Simulation summary

Within DFT (r2SCAN), PdSc in Pnma is found to have a bulk modulus of 108 GPa.
Within r²SCAN+U, CsMo$_3$O$_8$ in P-3m1 is found to have an energy offset ΔE to the next same-spin valence band of 0.14 eV.
Cl$_8$Cu$_2$TcTl in P-1 was studied in r²SCAN+U+rVV10, where its occupation n_6s per Tl atom equals 2.0, its centroid of the occupied Tl 6s PDOS (E$_{VBM}$ = 0) equals -3.58 eV, its occupation n_6p per Tl atom equals 0.7, its occupation n_3d per Cu atom equals 9.6, its centroid of the occupied Cu 3d PDOS (E$_{VBM}$ = 0) equals -2.65 eV and its occupation n_4d per Tc atom equals 5.1.
Within DFT (r2SCAN), CoGaRhY$_2$ in Imm2 is found to have an elastic tensor component C$_{11}$ of 149 GPa, an elastic tensor component C$_{12}$ of 78.1 GPa, an elastic tensor component C$_{13}$ of 87.3 GPa, an elastic tensor component C$_{22}$ of 154 GPa, an elastic tensor component C$_{23}$ of 59.9 GPa and an elastic tensor component C$_{33}$ of 169 GPa.
Within DFT (r2SCAN), In$_2$La$_2$Sc in C2/m is found to have a spontaneous magnetization of 0.023 T and a spin polarisation at the Fermi level of 11 %.
PdRhZn$_2$ in P4/mmm was studied in DFT (r2SCAN), where its L* value equals 79, its a* value equals 3, its b* coordinate in CIELAB colour space equals 3 and its C* equals 4.
Within DFT (r2SCAN), MgTa$_2$O$_6$ (magnesium tantalate) in Pmn2$_1$ is found to have a shear elastic modulus of 91.5 GPa, a Young's modulus of 227 GPa, a Poisson's ratio of 0.24, a theoretical density of 7.55 g cm⁻³, a bulk modulus of elasticity of 142 GPa and a universal anisotropy factor A$_U$ of 0.52. Measurements on MgTa2O6 (P42/mnm) find a bulk modulus of 205.8 GPa (powder, high-pressure synchrotron X-ray diffraction).
Within r²SCAN+rVV10, Cs$_2$InNaP$_2$ in Ibam is found to have an EFG V$_{zz}$ (Cs) of -4.14 ×10²¹ V/m², a Cs quadrupolar asymmetry parameter η$_Q$ of 0.11, an absolute value of eQV_zz/h at the cesium nucleus of 0.343 MHz, a highest pure quadrupole resonance frequency of cesium of 0.073 MHz, an EFG V$_{zz}$ (Na) of 1.07 ×10²¹ V/m² and a Na quadrupolar asymmetry parameter η$_Q$ of 0.23.
Within hybrid DFT (HSE06), KMoO$_6$Te in P-31c is found to have a maximum absolute local magnetic moment on Mo (atomic-sphere integration) of 0.49 μB.
IrLa$_6$PtRh$_2$ in R3 was studied in DFT (r2SCAN), where its bulk resistivity times mean free path along the axis where the product is largest equals 28.8 ×10⁻¹⁶ Ω m².
BaO$_3$Pd in P6$_3$mc was studied in DFT (r2SCAN), where its conduction-band density-of-states effective mass equals 6.6 m_e, its effective conduction band density of states (300 K) equals 4.2e+20 cm^-3, its splitting between the lowest and second-lowest conduction bands equals 0.00 eV, its effective mass of holes equals 3.8 m_e, its m$_{dh}$* equals 12 m_e and its valence-band effective DOS at 300 K equals 1e+21 cm^-3.
HgMoCl5 in P-1 was studied in r²SCAN+U+rVV10, where its calculated E$_g$ equals 3.5 eV.